Simulation summary

Cr(110) on ScPO4(100) (zircon structure) by r2SCAN+rVV10 -> vertical distance across the interface 1.84 Å
R-3 La4Ti3O12(10-14) on P-4m2 AlInP2(001) [zincblende (100)] by r2SCAN+rVV10 -> ideal work of separation 1.05 J/m2, shortest nearest-neighbour distance across the interface 2.11 Å, interface dipole barrier -1.29 eV
rutile RuO<sub>2</sub>(110) on a cubic VN(100) substrate by r2SCAN+rVV10 -> ideal work of separation 2.27 J/m2, shortest nearest-neighbour distance across the interface 1.80 Å, contact potential difference V<sub>CPD</sub> 1.83 eV
C15 NdPt<sub>2</sub>(110) on a cubic CdF<sub>2</sub>(110) substrate by r2SCAN+rVV10 (remark: this method failed a lab check: work of separation) -> ideal work of separation 2.65 J/m2
tetragonal Hf<sub>2</sub>Ge(101) on a TiSi<sub>2</sub>(001) [Cmcm] substrate by r2SCAN+rVV10 -> ideal work of separation 2.86 J/m2, shortest nearest-neighbour distance across the interface 2.46 Å, contact potential difference V<sub>CPD</sub> -0.922 eV
Ta<sub>3</sub>Co (space group P4/mmm) by r2SCAN -> V/N 16.3 Å^3/atom
ordered In<sub>0.5</sub>Ga<sub>0.5</sub>N (space group Pna2<sub>1</sub>) by HSE06 -> calculated minimum direct band gap 1.76 eV, calculated band gap with SOC 1.76 eV; vs measured: In0.5Ga0.5N (alloy, wurtzite, P63mc): band gap = 1.75 eV (film, 295 K, optical absorption)
body-centered tetragonal In(001) on a trirutile MgTa<sub>2</sub>O<sub>6</sub>(100) substrate by r2SCAN+rVV10 -> shortest nearest-neighbour distance across the interface 2.42 Å, interface dipole barrier -0.747 eV
cubic Ar(100) on a tetragonal Ca<sub>4</sub>Sb<sub>2</sub>O(001) substrate by r2SCAN+rVV10 -> ideal work of separation 0.103 J/m2, shortest nearest-neighbour distance across the interface 3.14 Å, interface dipole barrier -0.528 eV
In<sub>x</sub>Ga<sub>1−x</sub>As (x = 0.5)–In<sub>0.3125</sub>Al<sub>0.25</sub>Ga<sub>0.4375</sub>As<sub>0.8125</sub>Sb<sub>0.1875</sub> heterointerface, strained to InP (001) by HSE06+SOC -> conduction-band edge of In<sub>0.3125</sub>Al<sub>0.25</sub>Ga<sub>0.4375</sub>As<sub>0.8125</sub>Sb<sub>0.1875</sub> above that of In<sub>0.5</sub>Ga<sub>0.5</sub>As 0.344 eV, valence-band edge of In<sub>0.5</sub>Ga<sub>0.5</sub>As above that of In<sub>0.3125</sub>Al<sub>0.25</sub>Ga<sub>0.4375</sub>As<sub>0.8125</sub>Sb<sub>0.1875</sub> -0.0746 eV, calculated bandgap of In<sub>0.5</sub>Ga<sub>0.5</sub>As 0.652 eV, calculated bandgap of In<sub>0.3125</sub>Al<sub>0.25</sub>Ga<sub>0.4375</sub>As<sub>0.8125</sub>Sb<sub>0.1875</sub> 0.921 eV
YCuO3 (space group Pbcm), compare: mixture by RPBE -> GGA-RPBE atomic volume 12.80 Å^3/atom, energy of formation E<sub>f</sub> at the RPBE level -1.899 eV atom⁻¹
BaLaFe<sub>2</sub>O<sub>5</sub> (space group P4/mmm) by r2SCAN -> volumetric mass density 6.44 g/cm3, decomposition energy (negative if stable) 19 meV per atom, atomization energy per atom 5.82 eV atom⁻¹